{"compound": "wurtzite cadmium telluride", "space_group": "No. 186", "system": "biaxially strained by +3% in the (112̄0) plane, cell otherwise fixed", "method": "Stillinger-Weber (force field)", "remark": "without LO-TO splitting", "highest optical phonon frequency at Γ [cm-1]": 162, "measured": "unstrained CdTe (F-43m): highest zone-centre phonon = 141 cm⁻¹ (Raman scattering)"}